Computed values

crystal; symmetry; system; method; volume [Å³/atom]; experimental value
YZrNb2Ge2; P4mm; -; PET-MAD-S 1.6 (machine-learned potential); 20; -
Nb2CrMn; Fm-3m; [001] axis strained uniaxially by +1%; DFT-PBEsol; 14; -
RbKSb2S4; C2; -0.8% equibiaxial strain in (001); PET-OMat-S+D3(BJ) (machine-learned potential); 30; -
KAsF6 (potassium hexafluoroarsenate); R-3; [0001] axis strained uniaxially by -1.5%; DFT-r2SCAN; 14; unstrained KAsF6 (R-3): volume 14.17 Å³/atom (291 K, diffraction)
ZrIrZnIn; F-43m; -; DFT-r2SCAN; 17; -
tetragonal germanium(IV) sulfide; I-42d; -; r²SCAN+D3(BJ); 23; volume 22.88 Å³/atom (diffraction)
chalcopyrite CuInS2; I-42d; +1.5% biaxial strain in the (001) plane; DFT-PBEsol; 21; unstrained CuInS2 (I-42d): volume 21.22 Å³/atom (diffraction)
Bi4TeSe5; Cm; -; r²SCAN+D3(BJ); 30; -
MgCd2Te3; P-3m1; -; DFT (LDA); 26; -
BaSi6N8O; Imm2; -3.6% equibiaxial strain in (001); CHGNet 0.3.0 (machine-learned potential); 12; -
YInO3; P63/mmc; -; r²SCAN+rVV10; 14; YInO3 (P63cm): volume 13.86 Å³/atom (diffraction)
GaAl2B2P5; R3m; -; DFT-r2SCAN; 17; -